First-principles data

crystal & space group & system & theory & result & lab value \\
\hline
Sr$_2$ZnTeO$_6$ & R$\bar{3}$m, no. 166 & - & HSE06 & calculated least direct gap 4.26 eV & Sr2ZnTeO6 (C2/m): band gap = 4.14 eV (powder, 298 K, diffuse reflectance) \\
KPtSbTe4 & P2/m & no spin & r²SCAN & volume 35.1 Å³ per atom & - \\
InF & P4/nmm, no. 129 & - & r²SCAN & density 5.58 g/cm³; cohesive energy 3.49 eV/atom; states at Fermi level 0.018 per eV per atom & - \\
brannerite-type CdV$_2$O$_6$ & - & - & HSE06 & calculated band gap 3.69 eV & - \\
SrCrAs & P6$_3$/mmc, no. 194 & - & r²SCAN & largest atomic moment 3.87 μB; magnetisation 0.00 T; size of the spin polarisation at Fermi level 0.0 %; lead of parallel spins over the best other order -17 meV per magnetic atom & - \\
LuThPt$_2$ & Pmmn, no. 59 & - & LDA & volume 21.7 Å³ per atom & - \\
NbAl4C4 & R3m & no spin & r²SCAN & energy of formation -0.22 eV per atom & - \\
Hf$_3$B$_4$Bi$_3$ & P$\bar{3}$m1, no. 164 & - & r2SCAN+rVV10 & density 11.37 g/cm³; energy above competing phases 110 meV/atom; cohesive energy 5.90 eV/atom; states at Fermi level 0.36 per eV per atom & - \\